CsCl-type rubidium chloride; PET-OMAD-S (machine-learned potential); volume: 29.4 Å³/atom; vs experimental value: RbCl (Fm-3m): volume = 35.63 Å³/atom (diffraction)
tetragonal Al₂SbAs (space group P-4m2), superlattice, 1/1 stacking; DFT (PBEsol); energy of formation: -0.24 eV/atom